DFT results

| crystal | symmetry | system | method | remark | volume per atom [Å^3/atom] | experiment |
|---|---|---|---|---|---|---|
| AgAl3 | #13 | - | EAM (force field) | - | 16.7 | - |
| TiNbWAl | #119 | - | HSEsol+SOC | - | 16.0 | - |
| Sc5GaN6 | #10 | - | r2SCAN | - | 11.1 | - |
| Ba2NiZn | #160 | - | PBEsol | - | 33.4 | - |
| Pd | Fm-3m | - | SG4 | - | 14.5 | volume 14.75 Å³/atom (diffraction) |
| HgGa2S2Se2 | #5 | at 1 GPa | PET-OMat-S (machine-learned potential) | - | 24.7 | - |
| Si4C3Ge | P-43m | at 8 GPa | MACE-MPA-0 (machine-learned potential) | - | 12.3 | - |
| Cd2SeTe | #115 | - | r2SCAN | - | 32.0 | - |
| Pb3ZnSeTe3 | #38 | - | PBEsol | - | 31.3 | - |
| RbInO2 | R-3m | - | SevenNet-0 (machine-learned potential) | - | 16.2 | - |
| PbSc2GeO6 | R3 | - | r2SCAN | - | 12.3 | - |
| CaPbF6 (calcium hexafluoroplumbate) | #225 | at 4 GPa | r2SCAN | - | 18.9 | - |
| Zn4S3Se | #38 | - | LDA | - | 19.5 | - |
| In4GaPAs4 | R3m | - | HISS | - | 26.2 | - |
| MoVSe4 | #187 | - | LDA | doubtful | 18.8 | - |
| Li2Cu | #123 | - | r2SCAN+SOC | - | 14.4 | - |
| NaLi2As | #225 | - | PBEsol | - | 16.2 | - |
| PbS2 | I4/mcm | +1.2% uniaxial strain along [100] | r2SCAN+SOC | - | 23.9 | - |
| Ag4Cu4Bi3Sb | #215 | - | r2SCAN-L | - | 21.0 | - |
| SrZnC2O6 | R-3 | - | MACE-MPA-0 (machine-learned potential) | - | 12.1 | - |
| C4N6 | Cmce | at 6 GPa | rVV10 | - | 10.8 | C4N6 (Cmce) at ambient pressure: volume 14.21 Å³/atom (150 K, diffraction) |
| Mg2ScPd2 | #12 | - | MACE-MPA-0 (machine-learned potential) | - | 18.0 | - |
| RbTaF3 | #221 | - | r2SCAN | doubtful: the cells may be in different spin or electronic states, so their differences needn't come from the stated change | 16.0 | - |
| c-zirconium(IV) nitride | - | -0.5% biaxial strain in the (110) plane | r2SCAN | - | 11.0 | unstrained Zr3N4 (I-43d): volume 10.94 Å³/atom (diffraction) |
| YCuPdIn | #216 | - | BEEF-vdW | - | 19.6 | - |
| Ti3RuCoCu | #99 | - | r2SCAN | - | 13.9 | - |
| Ru2Si | #189 | - | PET-OMat-S (machine-learned potential) | - | 13.6 | - |
| CaY2Ru | P4/mmm | - | rMS-RPBEl | - | 29.1 | - |
| HgZn3SeTe3 | #38 | - | MS0 | - | 28.3 | - |
| TiWCrC3 | #156 | - | SevenNet-l3i5 (machine-learned potential) | - | 9.8 | - |
| HfTa5Sn2 | #115 | - | r2SCAN+D3(BJ)+SOC | - | 18.7 | - |
| TaIrGe | F-43m | +1% biaxial strain in the (110) plane | r2SCAN | - | 18.0 | - |